First-principles data

formula & space group & system & method & remark & result & experiment \\
\hline
AgCrS2 & R3m & +1% uniaxial strain along [0001] & r2SCAN meta-GGA & - & volume 18 A^3/atom & unstrained AgCrS2 (R3m): volume 18.11 Å³/atom (diffraction) \\
gallium aluminum arsenide (Ga2AlAs3) & Imm2 & - & GGA-PBEsol & - & volume 23 A^3/atom & - \\
Mg4As2S & P-6m2 & - & r2SCAN meta-GGA & - & me* 0.19 m_0 & - \\
SnGeO4 & Cmmm & at 7.5 GPa & rev-vdW-DF2 & without LO-TO splitting & highest phonon wavenumber at q = 0 (without LO–TO splitting) 774 cm-1 & - \\
GeS & P6_3/mmc & - & DFT-LDA & - & volume 19 A^3/atom & GeS (Pnma): volume 20.48 Å³/atom (diffraction) \\
PbCdSSe & R3m & - & LDA (VWN) & - & me* 0.20 m_0 & - \\
indium aluminum antimonide (InAl3Sb4) & R3m & - & r2SCAN meta-GGA & - & volume 31 A^3/atom & - \\
nickel silicide (Ni5Si3) & Cmmm & - & GGA-PBEsol & - & volumetric mass density 7.346 g/cm³; average nearest-neighbour interatomic distance 2.343 Å; lattice constant a 6.311 Å; lattice parameter b 7.350 Å; c 3.682 Å; average distance from the Si site to its 12 nearest neighbors 2.503 Å & - \\